Simulation summary

At the HSE06+D3 level, C₂BiO₃ (space group C2/m) (-1.6% biaxial strain in the (100) plane) shows a volume per atom of 14.0 Å^3/atom.
At the GGA-PBEsol level, ordered Mg₀.₅Cd₀.₂₅Zn₀.₂₅O (space group P4̄m2) (+3% biaxial strain in the (001) plane) shows a volume per atom of 12.9 Å^3/atom.
At the GGA-PBEsol level, AgAu₅Zn₄ (space group C2/m) shows a volume per atom of 15.7 Å^3/atom.
According to PET-OMAD-S (machine-learned potential), La₆MoO₁₂ (space group R3̄) has a volume per atom of 16.2 Å^3/atom.
At the CHGNet 0.3.0 (machine-learned potential) level, CoSi (space group Pnma) shows a volume per atom of 11.5 Å^3/atom.
At the WC level, ordered SnS₀.₇₅Se₀.₂₅ (space group Pmmm) shows a volume per atom of 24.9 Å^3/atom.
Experimentally, Si (Fd-3m) has a volume of 20.02 Å³/atom (298 K, diffraction). At the HSE06 level, open-framework Si (Si24) (space group Cmcm) shows a volume per atom of 21.6 Å^3/atom.
According to SOGGA, ordered MgMnS₁.₅Se₀.₅ (space group R3m) (remark: not the ground state) has a volume per atom of 22.5 Å^3/atom.
At the r²SCAN+rVV10 level, NaLi₂Ta₃O₆ (space group Cm) shows a volume per atom of 10.0 Å^3/atom.
According to HSEsol, CaLa₂Co₂ (space group P2/m) (remark: doubtful: this method may have relaxed the cell to another structure than the given one) has a volume per atom of 26.1 Å^3/atom.
According to rVV10, BiSe₂S₃F (space group P1) has a volume per atom of 25.0 Å^3/atom.
At the GGA-PBEsol level, Eu₂FeH₆ (space group Fm3̄m) (-1% biaxial strain in the (001) plane) shows a volume per atom of 9.9 Å^3/atom.
According to PET-MAD-S 1.6+D3(BJ) (machine-learned potential), InGaAl₄P₂As₄ (space group Cm) (+1% biaxial strain in the (100) plane) has a volume per atom of 22.9 Å^3/atom.
At the rev-vdW-DF2 level, HfSeS (space group P3̄m1) (2 + 2 superlattice) shows a volume per atom of 23.4 Å^3/atom.
According to GGA-PBEsol, TiAgAl2 (space group P-6m2) has a volume per atom of 16.0 Å^3/atom.
At the GGA-PBEsol level, PdAgO₂ (space group Pmmm) (+1% biaxial strain in the (001) plane) shows a volume per atom of 13.5 Å^3/atom.
According to GGA-PBEsol, MgCdMo2N4 (space group P-3m1) has a volume per atom of 10.5 Å^3/atom.
As measured, unstrained ZrS (P4/nmm) has a volume of 19.88 Å³/atom (diffraction). According to GFN1-xTB (tight binding), WC-type ZrS (-1% biaxial strain in the (10-10) plane) has a volume per atom of 19.6 Å^3/atom.
At the LDA level, CaMgO₂ (space group P4/nmm) shows a volume per atom of 12.3 Å^3/atom.
According to r²SCANh, ordered PbSnS₁.₅Te₀.₅ (space group Pmmm) has a volume per atom of 27.6 Å^3/atom.
At the GGA-PBEsol level, W₂Nb₅ (space group R3̄m) shows a volume per atom of 16.8 Å^3/atom.
At the GGA-PBEsol level, ScTiZr6Cu4 (space group I4mm) shows a volume per atom of 18.1 Å^3/atom.
According to SG4, TaTiSi₂C₄ (space group P3m1) has a volume per atom of 11.9 Å^3/atom.
According to GGA-PBEsol, HfAu4 (space group I4/m) has a volume per atom of 17.4 Å^3/atom.